Calculated properties

Pd2CuIn [P3m1] | PET-OMat-S (machine-learned potential) (remark: without LO-TO splitting) | maximum zone-center phonon frequency (no LO-TO splitting): 217 cm⁻¹
BaMg2Sb2 [P-3m1], at 4.5 GPa | PBEsol (remark: without LO-TO splitting) | maximum zone-center phonon frequency (no LO-TO splitting): 259 cm⁻¹
cubic BaF2 [Fm-3m], at 8 GPa | PET-OMAD-S (machine-learned potential) (remark: without LO-TO splitting) | maximum zone-center phonon frequency (no LO-TO splitting): 283 cm⁻¹ [experimental value: BaF2 (fluorite, Fm-3m) at ambient pressure: highest zone-centre phonon = 240.9 cm⁻¹ (single crystal, 300 K, Raman spectroscopy)]
antifluorite Rb₂Se, biaxial ε∥ = -1.5%, (001) plane | PBEsol (remark: without LO-TO splitting) | maximum zone-center phonon frequency (no LO-TO splitting): 106 cm⁻¹
B2 GaRu [Pm-3m] | PBEsol (remark: without LO-TO splitting) | maximum zone-center phonon frequency (no LO-TO splitting): 223 cm⁻¹
GaAs, +2.4% uniaxial strain parallel to [110] | vdW-DF-cx (remark: without LO-TO splitting) | maximum zone-center phonon frequency (no LO-TO splitting): 261 cm⁻¹ [experimental value: unstrained GaAs (F-43m): highest zone-centre phonon = 269.1 cm⁻¹ (polycrystal, 295 K, micro-Raman)]
TiWMoAl [F-43m] | EAM (force field) (remark: without LO-TO splitting) | maximum zone-center phonon frequency (no LO-TO splitting): 282 cm⁻¹
W₂TaN₃ [P-6m2] | PET-MAD-S 1.6 (machine-learned potential) (remark: without LO-TO splitting) | maximum zone-center phonon frequency (no LO-TO splitting): 454 cm⁻¹